Calculated properties

LaSe<sub>2</sub> (space group C2/m) by HSE06 → calculated largest energy gap near the Fermi level 2.029 eV, calculated occupied-unoccupied gap 2.029 eV [lab value: LaSe2 (P21/c): band gap = 1.06 eV (film, optical transmission)]
ordered In<sub>0.4</sub>Al<sub>0.6</sub>As<sub>0.6</sub>Sb<sub>0.4</sub> (space group Imm2), P replacing Sb (next to 4 Al), 1 in 10 by AM05 → calculated largest energy gap near the Fermi level 0.387 eV, calculated occupied-unoccupied gap 0.387 eV
Ga<sub>3</sub>AlBAs<sub>5</sub> (space group Cm), Sn replacing Ga (site 2 of 3), 1 in 15 by LDA → calculated largest energy gap near the Fermi level 0.605 eV, calculated occupied-unoccupied gap 0.000 eV
SeS (space group P1) by r2SCAN+D3(BJ) → calculated largest energy gap near the Fermi level 1.341 eV, calculated occupied-unoccupied gap 1.341 eV
ordered In<sub>0.25</sub>Ga<sub>0.25</sub>Al<sub>0.5</sub>P (space group Amm2), neutral Al vacancy defect, 32-atom cell by HSEsol → calculated largest energy gap near the Fermi level 0.551 eV, calculated occupied-unoccupied gap 0.551 eV, M<sub>tot</sub> per cell 1 μB, maximum local spin moment 0.234 μB
scheelite-type CaMoO<sub>4</sub>, Ti replacing Mo, 1 in 8 by HSE06 (remark: doubtful: the run may have ended in a false, metastable or unconverged electronic or spin state) → calculated largest energy gap near the Fermi level 3.224 eV, calculated occupied-unoccupied gap 0.000 eV, maximum local spin moment 0.426 μB [lab value: undoped CaMoO4 (tetragonal scheelite, I41/a): band gap = 3.79 eV (powder, UV-vis diffuse reflectance)]
alpha-cristobalite GeO<sub>2</sub> (space group P4<sub>1</sub>2<sub>1</sub>2) by HSE06 → calculated largest energy gap near the Fermi level 5.404 eV, calculated occupied-unoccupied gap 5.404 eV [lab value: GeO2 (rutile, P42/mnm): optical gap = 5.35 eV (direct-allowed transition)]
ordered Sn<sub>0.6</sub>Ge<sub>0.4</sub>Se<sub>2</sub> (space group P-1) by HSE06+D3(BJ) → calculated largest energy gap near the Fermi level 0.783 eV, calculated occupied-unoccupied gap 0.783 eV
RbSb (space group P212121), Pb substituting for Sb (7-fold site), 1 in 16 by PBEsol (remark: doubtful) → calculated largest energy gap near the Fermi level 0.309 eV [lab value: undoped RbSb (P212121): band gap = 0.88 eV]
NbOBr<sub>3</sub> (space group P-42<sub>1</sub>m) by r2SCAN+D3(BJ) → calculated largest energy gap near the Fermi level 2.258 eV, calculated occupied-unoccupied gap 2.258 eV
TiSn<sub>4</sub>S<sub>2</sub>Se<sub>8</sub> (space group P3m1) by HSE06+D3 → calculated largest energy gap near the Fermi level 0.784 eV, calculated occupied-unoccupied gap 0.784 eV
Pb<sub>7</sub>STe<sub>6</sub> (space group C2/m) by HSE06 → calculated largest energy gap near the Fermi level 1.051 eV, calculated occupied-unoccupied gap 1.051 eV
orthorhombic Cd<sub>2</sub>SnO<sub>4</sub>, Sc replacing Sn, 1 in 4 by HSE06 → calculated largest energy gap near the Fermi level 1.800 eV, calculated occupied-unoccupied gap 0.000 eV, M<sub>tot</sub> per cell 1 μB, maximum local spin moment 0.205 μB
Sc<sub>3</sub>InO<sub>6</sub> (space group R-3), Y replacing Sc (site 1 of 2), 1 in 12 by r²SCAN → calculated largest energy gap near the Fermi level 4.941 eV, calculated occupied-unoccupied gap 4.941 eV
InAlAs2 (space group P3m1), Si substituting for Al, 1 in 9 by PBEsol+D3 → calculated largest energy gap near the Fermi level 0.227 eV, calculated occupied-unoccupied gap 0.000 eV
CrAsSe (space group Pca2<sub>1</sub>), neutral Cr vacancy defect, 24-atom cell by r²SCAN → calculated largest energy gap near the Fermi level 0.292 eV, calculated occupied-unoccupied gap 0.292 eV
K3InP2 (space group C2/c), Te substituting for P, 1 in 8 by HSE06 → calculated largest energy gap near the Fermi level 1.306 eV, calculated occupied-unoccupied gap 0.000 eV
MgCu2SiS4 (space group Pmn21), Cl substituting for S (site 2 of 3), 1 in 16 by M08-SO → calculated largest energy gap near the Fermi level 3.530 eV, calculated occupied-unoccupied gap 3.530 eV, M<sub>tot</sub> per cell 1 μB, maximum local spin moment 0.308 μB [lab value: undoped MgCu2SiS4 (Pmn21): band gap = 3.2 eV (powder, UV/Vis/NIR diffuse reflectance)]
In4Ga4S3Se5 (space group P3m1) by HSE06+D3(BJ) → calculated largest energy gap near the Fermi level 1.046 eV, calculated occupied-unoccupied gap 1.046 eV
InAlTe<sub>3</sub> (space group Cc), Cd replacing Al, 1 in 6 by HSE06 → calculated largest energy gap near the Fermi level 0.963 eV, calculated occupied-unoccupied gap 0.523 eV, M<sub>tot</sub> per cell 1 μB, maximum local spin moment 0.351 μB
CsKZnSn (space group P2<sub>1</sub>/m), Ba replacing Cs, 1 in 8 by r²SCAN → calculated largest energy gap near the Fermi level 0.313 eV, calculated occupied-unoccupied gap 0.000 eV
Ba<sub>3</sub>UAgS<sub>6</sub> (space group R-3c), Ta replacing U, 1 in 4 by HSE06 (remark: doubtful: the k-points may have missed a band edge, or a crossing of bands) → calculated largest energy gap near the Fermi level 2.596 eV, calculated occupied-unoccupied gap 2.596 eV
ordered YSc<sub>0.5</sub>In<sub>0.5</sub>N<sub>2</sub> (space group Cmmm) by RS-DDH → calculated largest energy gap near the Fermi level 1.616 eV, calculated occupied-unoccupied gap 1.616 eV
GaNbO<sub>4</sub> (space group C2/m), Zn replacing Ga, 16.7% Zn by HSE06 → calculated largest energy gap near the Fermi level 3.370 eV, calculated occupied-unoccupied gap 1.788 eV, M<sub>tot</sub> per cell 1 μB, maximum local spin moment 0.756 μB
In<sub>6</sub>GaAs<sub>6</sub>Sb (space group P1), neutral As vacancy defect (site 3 of 6), 28-atom cell by HSE06 → calculated largest energy gap near the Fermi level 0.276 eV, calculated occupied-unoccupied gap 0.000 eV
Sc4InAl3N8 (space group R3m), Mg substituting for Sc (site 2 of 4), 25% Mg by HSE06 → calculated largest energy gap near the Fermi level 2.052 eV, calculated occupied-unoccupied gap 0.000 eV
ordered Cd<sub>0.25</sub>Zn<sub>0.75</sub>S<sub>0.75</sub>Se<sub>0.25</sub> (space group Amm2) by r2SCANh → calculated largest energy gap near the Fermi level 2.212 eV, calculated occupied-unoccupied gap 2.212 eV
ZnBi<sub>2</sub>F<sub>12</sub>, sheet by r²SCAN (remark: doubtful) → calculated largest energy gap near the Fermi level 4.688 eV
ordered Cd<sub>0.5</sub>Zn<sub>0.5</sub>Se (space group I-42d), S replacing Se, 1 in 16 by DD-r2SCANH → calculated largest energy gap near the Fermi level 2.255 eV, calculated occupied-unoccupied gap 2.255 eV [lab value: undoped Cd0.5Zn0.5Se (alloy, F-43m): band gap = 2.1 eV (experimental value quoted from Adachi's 2009 compilation)]
MgCdZn4O6 (space group Pm), Li substituting for Mg, 1 in 4 by r2SCAN+D3(BJ)-ATM → calculated largest energy gap near the Fermi level 1.286 eV, calculated occupied-unoccupied gap 0.000 eV
In3GaO6 (space group R-3), Ge substituting for Ga (site 2 of 2), 1 in 4 by HSE06 → calculated largest energy gap near the Fermi level 2.704 eV, calculated occupied-unoccupied gap 0.000 eV
Br2Cl4PtTl2 (space group I4/mmm), antimony substitutional on platinum, site fraction 1/4 by r²SCAN → calculated largest energy gap near the Fermi level 0.895 eV, calculated occupied-unoccupied gap 0.182 eV